DFT results

Compound & Symmetry & Method & Formation enthalpy [eV atom⁻¹] & experiment \\
\hline
Co$_2$K$_4$Fr$_2$O$_5$ & P4$_2$/mnm, No. 136 & r2SCAN+rVV10 & -1.37 & - \\
Sb(SH)S & Pnma & r2SCAN+rVV10 & -0.28 & - \\
CdLiRbO$_2$ & C2/m, No. 12 & DFT (r2SCAN) & -1.47 & - \\
AuSc3O6 & Pbca & DFT (r2SCAN) & -2.84 & - \\
Al4SiO8 & C2/m & DFT (r2SCAN) & -3.19 & - \\
O3-NaTiO2 & R-3m & DFT (r2SCAN) & -2.73 & - \\
Ga4Ge3O12 & P-1 & r2SCAN+rVV10 & -1.91 & - \\
hexagonal Laves phase Ir$_2$Mg & - & revTPSS & -0.16 & - \\
CaLiAs & Pnma, No. 62 & DFT (r2SCAN) & -1.24 & - \\
Al$_6$Ga$_2$Mn & P$\bar{6}$2m, No. 189 & DFT (r2SCAN) & -0.01 & - \\
VPd15Sn4 & P4/mmm & DFT (r2SCAN) & -0.45 & - \\
Sc$_2$Co$_2$O$_3$S$_2$ & Imm2, No. 44 & DFT (r2SCAN) & -2.08 & - \\
Magnéli phase V$_3$O$_5$ & P2/c, No. 13 & r2SCAN+U & -2.52 & formation enthalpy -1979 kJ/mol (powder, 298.15 K, combustion calorimetry) \\
CaAl2As2O7 & R32 & DFT (r2SCAN) & -2.50 & - \\
zinc-blende GaSb & F-43m & r2SCAN+rVV10 & -0.21 & formation enthalpy -41.9 kJ/mol \\
bornhardtite (Co$_3$Se$_4$) & - & r2SCAN+rVV10 & -0.35 & Co0.75Se (alloy, γ): formation enthalpy -54.5 kJ/mol (298.15 K, recalculated from 700 K with estimated heat capacity, electrochemical cell EMF) \\
TlLiS & P4/nmm, No. 129 & DFT (r2SCAN) & -0.94 & - \\
Al$_2$Ta$_3$C & P4$_1$32, No. 213 & DFT (r2SCAN) & -0.53 & - \\
NiTiAs & Pnma, No. 62 & r2SCAN+rVV10 & -0.86 & - \\
C$_4$H$_4$N$_8$ & P2$_1$/c, No. 14 & DFT (r2SCAN) & 0.15 & - \\
SrLiP & P6$_3$/mmc, No. 194 & r2SCAN+rVV10 & -1.16 & - \\
Ca$_2$TeO$_5$ & C2/c, No. 15 & DFT (r2SCAN) & -2.37 & - \\
PbErH & P4/nmm, No. 129 & r2SCAN+rVV10 & -0.54 & - \\
GaLiK$_2$F$_6$ & Fm$\bar{3}$m, No. 225 & DFT (r2SCAN) & -3.12 & - \\